First-principles data

Compound, Symmetry, Case, Functional, Remark, Result, observed
cubic As26Ga27Sb, "F-43m, cubic", -, r2SCAN, -, ΔH_f -0.4 eV/atom, -
cubic AlAu2Zr, "Fm-3m, cubic", (311) surface, r2SCAN+rVV10, perhaps lowered by a distortion, surface formation energy 1.6 J/m^2, -
cubic In2LiPt, "Fm-3m, cubic", (111) surface, r2SCAN, -, vacuum work function 3.5 eV, -
M'-O4TaY, -, -, r2SCAN, -, ΔH_f -3.6 eV/atom, "formation enthalpy -2067 kJ/mol (M' monoclinic, powder, 298 K, oxide melt solution calorimetry with literature oxide enthalpies)"
rhombohedral Ba2BrCuO2, "R-3m, rhombohedral", -, r2SCAN+rVV10, -, atomic volume 26 Å³/atom, volume 25.94 Å³/atom (diffraction)
orthorhombic AuSc2, "Pnma, orthorhombic", (101) surface, r2SCAN, -, vacuum work function 3.6 eV, -
D022 TiAl3, I4/mmm, -, r2SCAN+rVV10, -, ΔH_f -0.4 eV/atom, formation enthalpy -142.26 kJ/mol (298 K)
hexagonal B2Nb, -, -, r2SCAN+rVV10, -, atomic volume 9 Å³/atom, -